the study of adsorption in HSE06+D4 (starting from r2SCAN+rVV10's structures) gives the Bi₂GeS₄(0001) surface in R-3m (remark: at this coverage) an E_ads(H) from HSE06+D4 of 0.99 eV. r²SCAN predicts that thulium neptunium oxide (Tm₂NpO₆) in P4₂/mnm has a shear elastic modulus of 69 GPa and an E-modulus of 182 GPa. r²SCAN predicts that the (130) surface plane of manganese aluminum germanide (MnAl₂Ge) in Cmcm has a work function Φ of 4.33 eV. r2SCAN+rVV10 gives InSbSe in C2/m a formation energy per atom of -0.35 eV atom⁻¹. r2SCAN+U gives VSiO₃ in C2/c a largest atom-resolved magnetic moment of 2.25 μB, a magnetic polarization J of 0.00 T and a magnetic energy difference ΔE = E_other − EFM (lowest-energy other order) of -146 meV per magnetic atom. r2SCAN+rVV10 predicts that barium tin antimonide (Ba₂SnSb₃) in Pm has a bulk modulus B0 of 31 GPa. the study of a defect (r2SCAN+rVV10, along one configuration coordinate) predicts that a copper-for-mercury substitution (Cu_{Hg}) in magnesium mercury selenide (Mg₂HgSe₃) in Cc has a full width at half-maximum (FWHM) of the defect-related PL band at 300 K of 0.28 eV and a HR factor of the defect of 9.1. HSE06 predicts that pyrite-type CdS₂ has a formation energy per atom of -0.43 eV atom⁻¹. r²SCAN predicts that a neutral calcium-site vacancy (V_{Ca}) in calcium gold arsenide (Ca₂Au₃As) in Fmmm (Ca-rich growth conditions) has a defect formation enthalpy ΔHf of 3.04 eV. r²SCAN gives Hg₅SeS₄ in R3m a mean atomic volume of 26.7 A^3/atom. r²SCAN gives sodium niobium oxide (NaNb₃O₈) in Pmmn a separation between the self-trapped electron level and the bottom of the conduction band of 0.67 eV, an electron self-trapping energy of 0.07 eV and a Nb-centered electron polaron level depth of 0.67 eV. r²SCAN gives CeMgRh in P-62m a mass density of 6.82 g cm⁻³, an energy above the lowest-energy combination of other phases of 22 meV per atom, an E_coh of 4.28 eV atom⁻¹ and a density of states at the Fermi level of 1.17 per eV per atom. r²SCAN predicts that the (010) surface plane of PrMg₃Ni intermetallic in Cmmm (remark: on (010), next to Mg and Pr) has a final-state energy for H₂ dissociation onto adjacent sites (r2SCAN) of -1.66 eV. r²SCAN predicts that mercury cadmium oxide (HgCd₅O₆) in C2/m has a bulk modulus B0 of 145 GPa. B3LYP gives rutile MnO₂ a magnetic moment per atom of 0.00 μ_B/atom. r2SCAN+rVV10 predicts that RbZnScS3 in Cmcm has a formation energy per atom of -1.68 eV atom⁻¹. r²SCAN gives palladium gallium phosphide (Pd₈Ga₂P) in C2/m a mean atomic volume of 14.8 A^3/atom. r²SCAN predicts that a neutral O vacancy in Ba2Nb5O9 in P4/mmm has a change in total cell magnetization due to one vacancy of 0.00 μB. r²SCAN predicts that Na5AgGe2S7 in C2/c has a mean atomic volume of 22.4 A^3/atom. Measurements on it find a volume of 22.52 Å³/atom (296 K, diffraction). r2SCAN+rVV10 predicts that ZrCoIn intermetallic in P-62m has a bulk modulus B0 of 129 GPa. r2SCAN, against HSE06's band edges predicts that a chlorine-for-nitrogen substitution (Cl_{N}) in Si₂ON₂ in Cmc2₁ has a depth of the donor charge transition level from the CBM of 3.91 eV, an acceptor energy level EA measured from the top of the valence band of 4.09 eV and a deepest defect level measured from the nearest band edge of 2.70 eV. r²SCAN gives the (20-1) surface plane of dysprosium copper silicide (Dy₃Cu₇Si₄) in C2/m a r²SCAN ΔE_ads(F) of -3.116 eV. r²SCAN predicts that lithium vanadium oxide (Li₂VO₃) in C2/m has a shear elastic modulus of 79 GPa and an E-modulus of 194 GPa. r²SCAN gives strontium lutetium copper sulfide (SrLuCuS₃) in Cmcm an electron density-of-states effective mass of 0.64 m_e, a hole DOS mass of 1.15 m_e, a minimum CB to CB+1 separation ΔE_min around the CBM of 0.50 eV, a lightest principal electron mass of 0.35 m_e, a maximum directional electron effective mass of 0.96 m_e and an energy separation between the CBM and the opposite-spin conduction band edge of 0.00 eV.